First-principles data

| Crystal | Space group | System | Functional | Volume per atom [Å³/atom] | lab value |
|---|---|---|---|---|---|
| hexagonal La2O2S | P-3m1 | (0001) biaxial strain, ε = +1.5% | MACE-MPA-0 (machine-learned potential) | 20.3 | unstrained La2O2S (P-3m1): volume 19.70 Å³/atom (diffraction) |
| HfSeTe | P2_1/m | - | r²SCAN+D3(BJ) | 28.5 | - |